Calculated properties

GGA-PBEsol run on chalcopyrite copper indium diselenide finished: lowest optical phonon at the zone centre (negative if imaginary) = 56.34 cm⁻¹, mean lattice thermal conductivity at 300 K = 7.578 W/(m K), lattice thermal conductivity across the c axis at 300 K = 7.583 W/(m K), mean lattice thermal conductivity at 300 K with a single isotope of each element = 7.640 W/(m K); vs experiment: thermal conductivity = 0.086 W/(cm K) (chalcopyrite), thermal conductivity = 5 W/(m K) (polycrystal, 295 K, less the electrons' part, laser flash)
PET-OMAD-S (machine-learned potential) run on Sr2CaTe3 in P-3m1 finished: lowest optical phonon at the zone centre (negative if imaginary) = 65.66 cm⁻¹, mean lattice thermal conductivity at 300 K = 5.578 W/(m K), lattice thermal conductivity across the c axis at 300 K = 5.540 W/(m K), lattice thermal conductivity along the c axis at 300 K = 5.652 W/(m K), mean lattice thermal conductivity at 300 K with a single isotope of each element = 5.722 W/(m K)